{"formula": "trigonal Ga2B2N3As", "sg": "P3m1, trigonal", "case": "at 4 GPa", "xc": "r2SCAN+rVV10", "density of states within about 0.2 eV of the Fermi energy [states/eV per atom]": 0.222}
{"formula": "MgIr4Ga3", "sg": "R-3m", "case": "at 8 GPa", "xc": "DFT-PBEsol", "density of states within about 0.2 eV of the Fermi energy [states/eV per atom]": 0.143}
{"formula": "D022-Mn3Ga", "xc": "DFT-PBEsol", "remark": "not the ground state", "density of states within about 0.2 eV of the Fermi energy [states/eV per atom]": 1.080, "Fermi velocity averaged over the Fermi surface [10⁵ m/s]": 2.005, "degree of spin polarisation around EF [%]": 37.91, "Hill shear modulus [GPa]": 72.23, "isotropic Young's modulus in the Voigt–Reuss–Hill (VRH) scheme [GPa]": 193.1, "largest atomic spin magnetic moment [μB]": 1.949, "measured": "ordered moment 2 μB (powder, for Mn, neutron diffraction)"}
{"formula": "tetragonal MnCoFe2", "sg": "P4/mmm, tetragonal", "case": "uniaxial [001] strain of +1.5%", "xc": "MS0", "density of states within about 0.2 eV of the Fermi energy [states/eV per atom]": 0.658, "Fermi velocity averaged over the Fermi surface [10⁵ m/s]": 3.295, "degree of spin polarisation around EF [%]": -16.07, "largest atomic spin magnetic moment [μB]": 2.669}
{"formula": "tetragonal IrCoAl2", "sg": "P4/mmm, tetragonal", "case": "+2% biaxial strain parallel to (001)", "xc": "DFT-PBEsol", "density of states within about 0.2 eV of the Fermi energy [states/eV per atom]": 0.321, "Fermi velocity averaged over the Fermi surface [10⁵ m/s]": 3.974, "degree of spin polarisation around EF [%]": 16.15, "largest atomic spin magnetic moment [μB]": 0.319, "E_strained − E_unstrained [meV/atom]": 11.50, "mean in-plane stress (negative in compression) [GPa]": 7.432}
{"formula": "LaMnIn5", "sg": "P4/mmm", "case": "+1% biaxial strain in the (100) plane, other dimensions held", "xc": "WC", "density of states within about 0.2 eV of the Fermi energy [states/eV per atom]": 0.603, "degree of spin polarisation around EF [%]": -24.89, "largest atomic spin magnetic moment [μB]": 3.089}
{"formula": "hexagonal UHg2", "sg": "P6/mmm, hexagonal", "case": "+2.4% biaxial strain parallel to (0001)", "xc": "PBEsol+SOC", "density of states within about 0.2 eV of the Fermi energy [states/eV per atom]": 1.597, "largest atomic spin magnetic moment [μB]": 2.757, "maximum absolute site-resolved orbital moment m_orb [μB]": 1.941}
{"formula": "orthorhombic Sr2Cu3O5", "sg": "Cmmm, orthorhombic", "case": "uniaxial [100] strain of +1.6%", "xc": "DFT-r2SCAN", "density of states within about 0.2 eV of the Fermi energy [states/eV per atom]": 0.315, "E_strained − E_unstrained [meV/atom]": 1.887, "σ (uniaxial, tension positive) [GPa]": 2.933}
{"formula": "tetragonal La2GaTe", "sg": "P4/mmm, tetragonal", "xc": "r2SCAN+D4", "density of states within about 0.2 eV of the Fermi energy [states/eV per atom]": 0.788, "Fermi velocity averaged over the Fermi surface [10⁵ m/s]": 3.476}
{"formula": "Nb5CN4", "sg": "R-3m", "case": "at 20 GPa", "xc": "DFT-r2SCAN", "density of states within about 0.2 eV of the Fermi energy [states/eV per atom]": 0.386}
{"formula": "TiSiGe", "sg": "Fdd2", "case": "+1% uniaxial strain along [100]", "xc": "DFT (LDA)", "density of states within about 0.2 eV of the Fermi energy [states/eV per atom]": 0.349, "σ (uniaxial, tension positive) [GPa]": 2.485}
{"formula": "Mn3Cu2Ag3", "sg": "Immm", "case": "on the lattice of Mn3Cu2Zn3", "xc": "DFT-PBEsol", "density of states within about 0.2 eV of the Fermi energy [states/eV per atom]": 0.743, "degree of spin polarisation around EF [%]": -54.19, "largest atomic spin magnetic moment [μB]": 3.343}
{"formula": "cubic Mo3Rh", "sg": "Pm-3n, cubic", "xc": "WC", "density of states within about 0.2 eV of the Fermi energy [states/eV per atom]": 1.345}
{"formula": "rutile NbO2", "xc": "rSCAN", "density of states within about 0.2 eV of the Fermi energy [states/eV per atom]": 0.476}
{"formula": "tetragonal Y5CuIn4", "sg": "P4/mmm, tetragonal", "xc": "DFT-PBEsol", "density of states within about 0.2 eV of the Fermi energy [states/eV per atom]": 0.688}
{"formula": "monoclinic ordered Ba0.5Ca0.5Mn2As2", "sg": "Pm, monoclinic", "case": "+2% equibiaxial strain in (001), other strain components zero", "xc": "DFT-PBEsol", "density of states within about 0.2 eV of the Fermi energy [states/eV per atom]": 0.736, "degree of spin polarisation around EF [%]": 2.91, "largest atomic spin magnetic moment [μB]": 3.150, "E_strained − E_unstrained [meV/atom]": 5.277, "mean in-plane stress (negative in compression) [GPa]": 1.988}
{"formula": "monoclinic TiNiAl6", "sg": "C2/m, monoclinic", "case": "at 5 GPa", "xc": "DFT (LDA)", "density of states within about 0.2 eV of the Fermi energy [states/eV per atom]": 0.413}
{"formula": "cubic MnHg3Se4", "sg": "P-43m, cubic", "xc": "r2SCAN+rVV10", "density of states within about 0.2 eV of the Fermi energy [states/eV per atom]": 0.034, "degree of spin polarisation around EF [%]": 86.52, "largest atomic spin magnetic moment [μB]": 4.359}
{"formula": "monoclinic Na6CdSn2", "sg": "C2/m, monoclinic", "case": "-3% equibiaxial strain in (100), other strain components zero", "xc": "DFT-PBEsol", "density of states within about 0.2 eV of the Fermi energy [states/eV per atom]": 0.167, "E_strained − E_unstrained [meV/atom]": 8.741, "mean in-plane stress (negative in compression) [GPa]": -1.473}
{"formula": "orthorhombic ordered ScTe0.75Se0.25", "sg": "Cmmm, orthorhombic", "case": "uniaxial [100] strain of -1.2%", "xc": "DFT-r2SCAN", "density of states within about 0.2 eV of the Fermi energy [states/eV per atom]": 0.614, "E_strained − E_unstrained [meV/atom]": 0.718, "σ (uniaxial, tension positive) [GPa]": -0.834}
{"formula": "Li5SbO4", "sg": "C2/m", "xc": "DFT-r2SCAN", "density of states within about 0.2 eV of the Fermi energy [states/eV per atom]": 0.330}
{"formula": "tetragonal Ru3Ni", "sg": "P4/mmm, tetragonal", "xc": "rMS-RPBEl", "density of states within about 0.2 eV of the Fermi energy [states/eV per atom]": 1.279, "Fermi velocity averaged over the Fermi surface [10⁵ m/s]": 3.978}
{"formula": "In5P4As", "sg": "R-3m", "xc": "r2SCAN+SOC", "remark": "doubtful", "density of states within about 0.2 eV of the Fermi energy [states/eV per atom]": 0.444}
{"formula": "tetragonal SrIr2Si2", "sg": "I4/mmm, tetragonal", "case": "uniaxial [100] strain of +3%", "xc": "HSEsol", "density of states within about 0.2 eV of the Fermi energy [states/eV per atom]": 0.205}
{"formula": "orthorhombic GaBNSb", "sg": "Cmm2, orthorhombic", "xc": "DFT (LDA)", "density of states within about 0.2 eV of the Fermi energy [states/eV per atom]": 0.251, "Fermi velocity averaged over the Fermi surface [10⁵ m/s]": 6.212}
{"formula": "orthorhombic BaAu", "sg": "Pnma, orthorhombic", "case": "uniaxial [010] strain of +1.5%", "xc": "DFT-PBEsol", "density of states within about 0.2 eV of the Fermi energy [states/eV per atom]": 0.620, "E_strained − E_unstrained [meV/atom]": 0.499, "σ (uniaxial, tension positive) [GPa]": 0.357}
{"formula": "rhombohedral Nb3W2Mo2", "sg": "R-3m, rhombohedral", "xc": "BEEF-vdW", "density of states within about 0.2 eV of the Fermi energy [states/eV per atom]": 0.529}
{"formula": "rhombohedral ordered Sb1.5P1.5AsAl", "sg": "R3m, rhombohedral", "xc": "DFT-r2SCAN", "density of states within about 0.2 eV of the Fermi energy [states/eV per atom]": 0.297}
{"formula": "trigonal TaSn2SSe5", "sg": "P3m1, trigonal", "case": "-2.25% equibiaxial strain in (0001), other strain components zero", "xc": "HSE06+D3(BJ)", "density of states within about 0.2 eV of the Fermi energy [states/eV per atom]": 0.183}
{"formula": "cubic PtLi7", "sg": "Fm-3m, cubic", "xc": "DFT (LDA)", "density of states within about 0.2 eV of the Fermi energy [states/eV per atom]": 0.357}
{"formula": "tetragonal ordered CaMg0.5Hg0.5As2", "sg": "I-4m2, tetragonal", "xc": "DFT-r2SCAN", "density of states within about 0.2 eV of the Fermi energy [states/eV per atom]": 0.164}
{"formula": "orthorhombic Zr2BAs", "sg": "Cmcm, orthorhombic", "xc": "SCAN+rVV10", "density of states within about 0.2 eV of the Fermi energy [states/eV per atom]": 0.367}